trigonal Ge2Sc2Te5 [P-3m1], neutral Ge-on-Te antisite defect (next to 3 Sc), 36 atoms per supercell; hybrid DFT (HSE06) (remark: doubtful); calculated largest energy gap near the Fermi level: 0.480 eV
tetragonal Na3O4V [I-42m], Hf at the vanadium position, 1-in-4 doping, with +2.4% equibiaxial strain parallel to (001); revPBE; calculated largest energy gap near the Fermi level: 3.808 eV; calculated energy gap between occupied and unoccupied states: 0.000 eV
ordered inverse spinel O4TiZn2; DFT (PBEsol); calculated largest energy gap near the Fermi level: 2.307 eV; calculated energy gap between occupied and unoccupied states: 2.307 eV; vs experimental value: O4TiZn2 (cubic inverse spinel, Fd-3m): optical gap 3.44 eV (direct Tauc plot, phase assigned within multiphase powder, diffuse reflectance Tauc plot)
MgS4Sc2 thiospinel, neutral Sc-on-Mg antisite defect, 28 atoms per supercell; DFT (r2SCAN); calculated largest energy gap near the Fermi level: 2.149 eV; calculated energy gap between occupied and unoccupied states: 0.000 eV; vs experimental value: undoped MgS4Sc2 (Fd-3m): band gap 3.0 eV (powder, 300 K, optical)